{"formula": "ordered Ge₁.₅Si₁.₅N₄", "sg": "Pm, #6", "xc": "WC", "mh* (harmonic average over directions) [m_0]": 1.186}
{"formula": "GaTe", "case": "two-dimensional crystal", "xc": "PBEsol", "average in-plane Young's modulus Y2D [N/m]": 59.35}
{"formula": "layered LiCoO₂", "sg": "R3̄m, #166", "case": "(0001)-plane biaxial strain: +1%", "xc": "HSE06", "calculated smallest direct gap [eV]": 4.080}
{"formula": "TiNiSi₄", "sg": "R3̄m, #166", "case": "uniaxial [112̄0] strain of +0.5%", "xc": "LDA", "electronic density of states near the Fermi level (within about 0.2 eV) [states/eV per atom]": 0.337, "E(ε) − E(0) [meV atom⁻¹]": 0.191, "uniaxial normal stress (compression negative) [GPa]": 0.805}
{"formula": "TiO₂", "sg": "P3₁21, #152", "case": "uniaxial [11̄00] strain of +1.6%", "xc": "PBEsol", "mean atomic volume [A^3/atom]": 19.8, "experiment": "unstrained TiO2 (P42/mnm): volume = 10.41 Å³/atom (diffraction)"}
{"formula": "Au₂Ni₃In₂", "sg": "Cm, #8", "xc": "MACE-MPA-0 (machine-learned potential)", "enthalpy of formation [eV atom⁻¹]": -0.03}
{"formula": "LaLuO₃", "sg": "R3̄c, #167", "xc": "SevenNet-0+D3(BJ) (machine-learned potential)", "mean atomic volume [A^3/atom]": 14.5}
{"formula": "SnSSe", "sg": "P6₃mc, #186", "xc": "PBE+D3(BJ)", "electronic density of states near the Fermi level (within about 0.2 eV) [states/eV per atom]": 0.388}
{"formula": "post-perovskite CaRuO₃", "xc": "PBE", "remark": "doubtful", "total density of states (TDOS) at EF [states/eV per atom]": 0.554}
{"formula": "ordered Hf₀.₅Ti₀.₅Si₂", "sg": "Amm2, #38", "case": "(010)-plane biaxial strain: -1.5%", "xc": "PBE", "electronic density of states near the Fermi level (within about 0.2 eV) [states/eV per atom]": 0.246, "E(ε) − E(0) [meV atom⁻¹]": 5.523, "⟨σ∥⟩ (tension positive) [GPa]": -3.759}
{"formula": "NbO", "sg": "Pm3̄m, #221", "case": "(001)-plane biaxial strain: +1%", "xc": "PBE", "electronic density of states near the Fermi level (within about 0.2 eV) [states/eV per atom]": 0.410, "E(ε) − E(0) [meV atom⁻¹]": 4.303, "⟨σ∥⟩ (tension positive) [GPa]": 5.474}
{"formula": "Fe₂PCl", "sg": "P4mm, #99", "case": "under uniaxial strain of +2% in the [110] direction, other dimensions fixed", "xc": "rev-vdW-DF2", "mean distance to the closest neighbouring atom [Å]": 2.314, "shortest bond length from P to its first coordination sphere [Å]": 2.283, "maximum first-shell P–neighbour separation r_max [Å]": 2.283}
{"formula": "W3S5Se", "case": "sheet", "xc": "HSE06@PBE", "calculated Eg [eV]": 2.34}
{"formula": "ScTaO₄", "sg": "P4̄m2, #115", "case": "in the YTaO₄ lattice", "xc": "HSEsol", "calculated Eg [eV]": 4.01}
{"formula": "LiSi₂N₃", "sg": "Cmc2₁, #36", "case": "shear strain of +2.25% between the [100] and [001] directions", "xc": "LDA", "E(ε) − E(0) [meV atom⁻¹]": 1.591, "shear stress τ [GPa]": 2.378}
{"formula": "Mn₃NiN", "sg": "Pm3̄m, #221", "xc": "PBE", "mean atomic volume [A^3/atom]": 10.1}